First-principles data

[GGA-PBE] 6H-SiC [P63mc], uniaxial strain ∥ [11-20]: -0.5%: average volume per atom = 10.5 A^3/atom; vs lab value: unstrained SiC (6-layer polytype, P63mc): volume 10.36 Å³/atom (diffraction)
[LDA] hP12-WB2 [P63/mmc], biaxial ε_∥ = -0.8%, (10-10) plane: DOS within ~0.4 eV of E_F = 0.253 states/eV per atom, strain energy = 2.847 meV atom⁻¹, average of the two in-plane principal stresses (tension taken as positive) = -6.679 GPa
[GGA-PBEsol] tetragonal Mg14CuCoO16 [P4/mmm] (remark: doubtful: a reported test of magnetic order or of stability may not show what is said of it): magnetic moment per atom = 0.09 μB per atom
[MEAM (force field)] hexagonal LiMg2 [P63/mmc]: average volume per atom = 21.7 A^3/atom
[PET-OMat-S (machine-learned potential)] Ni2GeSi [P21]: frequency of the lowest Γ-point optical mode (negative values denote imaginary frequencies) = 87.61 cm^-1
[GGA-PBEsol] rhombohedral Ni3TeO6 [R3], biaxial ε_∥ = -3%, (0001) plane: largest on-site spin moment = 1.431 μB, strain energy = 17.94 meV atom⁻¹, average of the two in-plane principal stresses (tension taken as positive) = -9.164 GPa; vs lab value: unstrained Ni3TeO6 (R3): ordered moment 1.93 μB (for Ni, 1.5 K, neutron powder diffraction)
[GGA-PBEsol] fluorite CeO2: E_form = -3.46 eV per atom; vs lab value: formation enthalpy -1088.7 kJ/mol (cerianite, 298.15 K)
[r²SCAN] SnPtSSe3, two-dimensional (2D) nanosheet: directionally averaged hole effective mass (harmonic mean) = 0.424 m_0
[GGA-PBE] VSSe, sheet: vacuum work function = 5.20 eV
[GGA-PBE] tetragonal CoNiSi4 [I41/amd], uniaxial strain ∥ [110]: -1.6%: average volume per atom = 12.9 A^3/atom
[GGA-PBEsol] trigonal SnSi5C6 [P3m1], at p = 1.5 GPa: lattice parameter a = 3.150 angstrom, lattice parameter c = 15.54 angstrom, density ρ = 4.119 g/cc, mean nearest-neighbour distance = 1.892 angstrom, minimum first-shell distance around C = 1.837 angstrom, longest C–neighbour distance in the first coordination sphere = 2.044 angstrom
[CHGNet 0.3.0 (machine-learned potential)] tetragonal Ge5Sn [I-4m2], uniaxial strain ∥ [001]: -0.75% (remark: doubtful: it relaxed to a cell whose proportions differ from the given one's by over 8%): strain energy = 0.012 meV atom⁻¹, uniaxial stress (+ tensile, − compressive) = -0.043 GPa